DFT results

When Sc6InGaAl4N12 (space group P-1) is calculated with PET-OMat-S (machine-learned potential), the volume is 10.5 Å³/atom. When GaAlNP (space group R3m) is calculated with PBE, the volume is 15.9 Å³/atom. We ran SevenNet-0 (machine-learned potential) on Ba2ZrSnO6 (barium zirconium tin oxide) (space group P4/mmm) and found that its volume is 15.1 Å³/atom. We ran PET-MAD-S 1.6 (machine-learned potential) on WMo (space group Cmmm) and found that its volume is 15.9 Å³/atom. When InGaAl2Sb4 (indium gallium aluminum antimonide) (space group I-42m) is calculated with PBE, the volume is 31.4 Å³/atom. When intermetallic Ti2Fe3Ga (space group P63/mmc) is calculated with PBE (remark: doubtful), the volume is 13.3 Å³/atom. We ran PBEsol on K3B2Ta2NbO12 (space group Amm2) and found that its volume is 13.1 Å³/atom. When AgAl (space group P-6m2) is calculated with PBE, the volume is 16.9 Å³/atom. In the lab, AgAl (R-3m) shows a volume of 17.18 Å³/atom (diffraction). When intermetallic TiW2 (space group Fmmm) is calculated with PBE, the volume is 16.2 Å³/atom. When Pb2Si3Ge5 (space group I-4m2) is calculated with r2SCAN, the volume is 25.0 Å³/atom. When Rh2CdPbGe2 (rhodium cadmium lead germanide) (space group Cm) is calculated with SevenNet-0 (machine-learned potential), the volume is 18.7 Å³/atom. We ran r2SCAN on cubic BaTiO3 (space group Pm-3m) and found that its volume is 12.7 Å³/atom. When it is measured, the volume is 12.87 Å³/atom (diffraction). We ran PBEsol on YScGaAlN4 (space group P2/m) and found that its volume is 11.4 Å³/atom. We ran r2SCAN on In4HfGeSi2O14 (space group Cm) and found that its volume is 13.0 Å³/atom. When TiW3Ge8 (space group Pm) is calculated with PBEsol, the volume is 15.7 Å³/atom. We ran PBE on ordered Hf0.75Zr0.25Al3 (space group Amm2) (remark: doubtful: it relaxed to a cell whose proportions differ from the given one's by over 8%) and found that its volume is 17.3 Å³/atom.